[PBEsol] TaHf6 (I4/mmm): mean atomic volume = 21.0 Å³ per atom
[PET-MAD-S 1.6+D3(BJ) (machine-learned potential)] C23H25NO4 (P-1): mean atomic volume = 9.3 Å³ per atom; vs experiment: volume = 9.66 Å³/atom (173 K, diffraction)